Gd$_{4}$Ni$_{2}$Sn$_{5}$ (space group #12) / PBE+U / mean atomic volume 24.1 Å³ per atom
Hf$_{2}$CoNi$_{3}$Si$_{4}$ (space group #21) / DFT-PBE / mean atomic volume 13.6 Å³ per atom
rock-salt ScN (space group Fm-3m) / DFT (r2SCAN) / mean atomic volume 11.4 Å³ per atom [measured: volume 10.94 Å³/atom (diffraction)]
hcp Cu (space group P63/mmc), +1.6% biaxial strain in the (0001) plane / GFN1-xTB (tight binding) / mean atomic volume 14.2 Å³ per atom [measured: unstrained Cu (Fm-3m): volume 11.79 Å³/atom (293 K, diffraction)]
Au / SevenNet-0 (machine-learned potential) / mean atomic volume 18.1 Å³ per atom [measured: volume 16.88 Å³/atom (293 K, diffraction)]
SnZr$_{3}$O$_{8}$ (space group #38) / DFT-PBEsol / mean atomic volume 11.2 Å³ per atom
ordered In$_{0.2}$Ga$_{0.8}$As (space group #160), external pressure of 8 GPa / GFN1-xTB (tight binding) / mean atomic volume 21.9 Å³ per atom
ordered InAs$_{0.2}$Sb$_{0.8}$ (space group #160) / PET-OMat-S (machine-learned potential) / mean atomic volume 35.1 Å³ per atom
Co$_{2}$Ag (space group #139), (001) in-plane biaxial strain of -1.2% / MACE-MPA-0 (machine-learned potential) / mean atomic volume 13.4 Å³ per atom
Cd$_{2}$Hg$_{2}$SeTe$_{3}$ (space group #8) / Stillinger-Weber (force field) / mean atomic volume 32.2 Å³ per atom
Cs2TiF6 (space group P-3m1), -1.5% biaxial strain in the (0001) plane / WC / mean atomic volume 17.7 Å³ per atom [measured: unstrained Cs2TiF6 (P-3m1): volume 18.59 Å³/atom (295 K, diffraction)]
RuCoSi2 (space group P4/mmm), +3% biaxial strain in the (001) plane / SevenNet-l3i5 (machine-learned potential) / mean atomic volume 12.2 Å³ per atom
CSi3 (space group R3m), +2.4% biaxial strain in the (0001) plane / GFN1-xTB (tight binding) / mean atomic volume 16.9 Å³ per atom
HfMoO$_{5}$ (space group #5), external pressure of 2 GPa / DFT-PBEsol / mean atomic volume 11.9 Å³ per atom
Ga (space group I-43d), -0.5% biaxial strain in the (111) plane / DFT (r2SCAN) / mean atomic volume 17.7 Å³ per atom [measured: unstrained Ga (Cmcm): volume 18.68 Å³/atom (257 K, diffraction)]
Cd5Zn3S7Se (space group R3m) / DFT-PBE / mean atomic volume 24.3 Å³ per atom
SnMoSe$_{4}$ (space group #10) / rev-vdW-DF2 / mean atomic volume 23.5 Å³ per atom
HfMoCo$_{2}$Si$_{2}$ (space group #26), (001) in-plane biaxial strain of -1.5% / PET-MAD-S 1.6 (machine-learned potential) / mean atomic volume 13.0 Å³ per atom
SnGeSi2O8 (space group Pm), at 7.5 GPa / MACE-MPA-0 (machine-learned potential) / mean atomic volume 9.3 Å³ per atom
InSbPAs (space group Pmm2) / DFT-PBEsol / mean atomic volume 22.4 Å³ per atom
A15 V$_{3}$Si (space group #223) / DFT (r2SCAN) / mean atomic volume 12.8 Å³ per atom [measured: volume 13.03 Å³/atom (diffraction)]
Co3Ni (space group P-6m2) / PET-OMat-S (machine-learned potential) / mean atomic volume 10.8 Å³ per atom
AlB2-type ZrB$_{2}$ / DFT (r2SCAN) / mean atomic volume 10.3 Å³ per atom [measured: volume 10.18 Å³/atom (diffraction)]
PtCo$_{2}$Si$_{3}$ (space group #123) / PET-OMat-S (machine-learned potential) / mean atomic volume 12.0 Å³ per atom
V6Cu2CO (space group P4/mmm), +3% biaxial strain in the (001) plane / PET-OMAD-S (machine-learned potential) / mean atomic volume 12.1 Å³ per atom
L12 PtNi3 (space group Pm-3m) / MS2 / mean atomic volume 11.7 Å³ per atom
InGa$_{6}$As$_{7}$ (space group #160), (11-20) in-plane biaxial strain of +1.6% / DFT-PBEsol / mean atomic volume 24.0 Å³ per atom
TiWRu$_{2}$ (space group #123) / MACE-MPA-0 (machine-learned potential) / mean atomic volume 14.5 Å³ per atom
Lu$_{2}$Sc$_{2}$InGa$_{2}$N$_{7}$ (space group #44) / DFT-PBEsol / mean atomic volume 11.5 Å³ per atom
Nd2CuO4 (space group I4/mmm) / DFT-PBEsol / mean atomic volume 12.7 Å³ per atom [measured: volume 13.45 Å³/atom (20 K, diffraction)]
BaAlGeH (space group #156), -0.75% axial strain in the [0001] direction / CHGNet 0.3.0 (machine-learned potential) / mean atomic volume 21.9 Å³ per atom [measured: unstrained BaAlGeH (P3m1): volume 21.32 Å³/atom (300 K, diffraction)]
GeSiO4 (space group Cmmm), +0.8% uniaxial strain along [100] / revPBE+D3(BJ) / mean atomic volume 8.7 Å³ per atom